CaAuCu in Imm2; PBEsol; volume: 19.7 Å³ per atom
gallium(III) phosphate (GaPO4) in I-4; r2SCAN; volume: 15.0 Å³ per atom; vs measured: GaPO4 (P3121): volume = 12.60 Å³/atom (173 K, diffraction)
ZnPt5 in C2/m; LDA; volume: 14.4 Å³ per atom
InGe in Fd-3m; LDA; volume: 21.3 Å³ per atom
YTiAg4 in Cmmm; SCAN; volume: 18.9 Å³ per atom
CuCd2AlS4 in I-4; r2SCAN; volume: 21.6 Å³ per atom
CuInSn2O6 in R3; r2SCAN+rVV10; volume: 12.2 Å³ per atom
Ba3Sr3As2PBr3 in Cm; SevenNet-0 (machine-learned potential); volume: 35.4 Å³ per atom